DFT results

| compound | space group | case | experiment | theory | remark | highest zone-center phonon frequency [cm⁻¹] |
|---|---|---|---|---|---|---|
| lanthanum hexaboride | Pm-3m, no. 221 | on the lattice of CaB6 | unstrained LaB6 (Pm-3m): highest zone-centre phonon = 1258 cm⁻¹ (single crystal, A1g mode, highest of the Raman-active modes, Raman scattering) | GGA-PBEsol | doubtful; without LO-TO splitting | 1292 |
| Janus SnSSe | P3m1 | - | - | optB88-vdW | without LO-TO splitting | 289 |
| SiGe | Imm2, no. 44 | -2.25% biaxial strain in the (100) plane, other dimensions held | Si0.5Ge0.5 (diamond-type random alloy, Fd-3m): highest zone-centre phonon = 490 cm⁻¹ (film, 300 K, Raman scattering) | PET-OMAD-S (machine-learned potential) | without LO-TO splitting | 506 |
| W4Cu3 | Fmm2, no. 42 | - | - | PET-OMat-S (machine-learned potential) | without LO-TO splitting | 228 |
| hafnium(IV) oxide | P42/nmc, no. 137 | +3% biaxial strain in the (001) plane, other dimensions held | unstrained HfO2 (P21/c): highest zone-centre phonon = 773 cm⁻¹ (Raman scattering) | GGA-PBEsol | without LO-TO splitting | 630 |
| PtAgCu2 | R-3m, no. 166 | - | - | EAM (force field) | without LO-TO splitting | 224 |
| Cd2ZnTe3 | Imm2, no. 44 | -1% biaxial strain in the (010) plane | - | GGA-PBEsol | without LO-TO splitting | 179 |
| La2Co2I | P-6m2 | - | - | GGA-PBE | without LO-TO splitting | 258 |
| HgZnSeTe | R3m, no. 160 | - | - | PBE+D3(BJ) | without LO-TO splitting | 176 |
| HfZrSe4 | C2/m, no. 12 | +6.75% shear strain between [010] and [001] | - | PET-OMat-S+D3(BJ) (machine-learned potential) | without LO-TO splitting | 245 |
| HfAl | P-6m2, no. 187 | - | - | GGA-PBE | without LO-TO splitting | 291 |
| ReSSe | - | sheet, on the lattice of WSSe | - | GGA-PBE | without LO-TO splitting | 367 |